ordered ZnTe₀.₂₅Se₀.₇₅ in P-43m by MACE-MPA-0 (machine-learned potential) => bulk modulus 53 GPa
AlAs₅B₄ in R3m by PET-MAD-S 1.6 (machine-learned potential) => bulk modulus 109 GPa
Sc5InN6 in C2/m by PET-OMAD-S (machine-learned potential) => bulk modulus 198 GPa
CeCo₂KO₆ in P4/mmm by MACE-MPA-0 (machine-learned potential) => bulk modulus 142 GPa
InTe in Pm-3m by DFT (LDA) => bulk modulus 49 GPa; vs observed: bulk modulus 90.2 GPa (8-coordinate, high-pressure phase)
Se in P3₁21 by PBE+D3(BJ) => bulk modulus 29 GPa; vs observed: bulk modulus 8.3 GPa (298 K)
Al₂As₃Ga in Cm, 39% unlike-species pairs, Cm ordering by MACE-MPA-0 (machine-learned potential) => bulk modulus 78 GPa
YP in Fm-3m by DFT-PBEsol => bulk modulus 92 GPa
Ge₂HfO₈Si in Cmmm by MACE-MPA-0+D3(BJ) (machine-learned potential) => bulk modulus 236 GPa
CuSn₄ in Ccce by PET-MAD-S 1.6 (machine-learned potential) (remark: doubtful) => bulk modulus 58 GPa
ordered Si₀.₅Sn₀.₅ in P3m1 by GFN1-xTB (tight binding) => bulk modulus 60 GPa
V2TaNbO8 in Imm2 by PET-OMat-S (machine-learned potential) => bulk modulus 201 GPa
Zr3Tl in Pm-3n by DFT-PBEsol => bulk modulus 109 GPa
PtS₄Ti in P2/m by PET-OMAD-S+D3(BJ) (machine-learned potential) => bulk modulus 56 GPa
LiRhSc2 in Fm-3m by DFT-PBEsol => bulk modulus 93 GPa
ordered Sn₀.₅Ge₀.₅ in Pmma by DFT-PBEsol => bulk modulus 51 GPa
cubic CsF₃Mn by DFT-r2SCAN (remark: not the ground state) => bulk modulus 71 GPa
Li₇Mo in Fm-3m by PET-OMat-S (machine-learned potential) => bulk modulus 22 GPa
half-Heusler MnNiSb by DFT-PBEsol => bulk modulus 128 GPa
W in Im-3m by DFT (LDA) => bulk modulus 336 GPa; vs observed: bulk modulus 323 GPa
LuIn3 in Pm-3m by DFT-PBEsol => bulk modulus 65 GPa
spinel S₂Ti by PBE+D3(BJ) => bulk modulus 56 GPa; vs observed: S2Ti (P-3m1): bulk modulus 45.9 GPa
ordered Hf₀.₈Zr₀.₂C in I4/mmm by PET-OMat-S (machine-learned potential) => bulk modulus 231 GPa
wurtzite InN in P6₃mc by PBE+D3(BJ) => bulk modulus 128 GPa; vs observed: bulk modulus 125 GPa (wurtzite, X-ray diffraction)